formula  space group  system  method  mean atomic volume [Å³/atom]  measured
Pd4In  P-6m2, No. 187  -  PET-OMat-S (machine-learned potential)  16.7  -
CdHgS2  P3m1, No. 156  -  r2SCAN+rVV10  25.3  -
Hf2Zr5N7  R-3m, No. 166  -0.75% biaxial strain in the (0001) plane  SevenNet-0 (machine-learned potential)  12.0  -
K2CuNiF6  P4mm  -  PBE+U  13.6  -
CrTi2VC4  C2/m, No. 12  +1.6% biaxial strain in the (100) plane  r2SCAN meta-GGA  9.5  -
MnSeTe  P2_1/c, No. 14  -2.4% uniaxial strain along [001]  PET-OMat-S (machine-learned potential)  18.8  -
NbZrSi2O8  P-4m2, No. 115  -  MACE-MPA-0 (machine-learned potential)  10.1  -
TiMoN  I4_1md, No. 109  +2.4% uniaxial strain along [100]  PET-MAD-S 1.6 (machine-learned potential)  12.2  -
GaAlN2  Cm, No. 8  Cm order with 44% unlike pairs  PET-OMAD-S+D3(BJ) (machine-learned potential)  10.7  -
Cd2SnGeO6  R3  at 16 GPa  PET-OMAD-S (machine-learned potential)  10.5  -
Cu2AgSn  Fm-3m, No. 225  -  r2SCAN meta-GGA  15.7  -
hcp titanium  -  +2.4% biaxial strain in the (0001) plane  PET-MAD-S 1.6 (machine-learned potential)  18.0  unstrained Ti (P63/mmc): volume 17.66 Å³/atom (diffraction)
MnZnTe2  Cm  +0.75% biaxial strain in the (010) plane  MACE-MPA-0 (machine-learned potential)  31.7  -
In2GaB2P5  R3m, No. 160  -  r2SCAN meta-GGA  18.8  -
indium mononitride  F-43m, No. 216  -1.5% biaxial strain in the (001) plane  PET-OMAD-S+D3(BJ) (machine-learned potential)  15.1  unstrained InN (P63mc): volume 15.39 Å³/atom (diffraction)
InNiBr3  Pnma, No. 62  -  GGA-PBEsol  24.6  -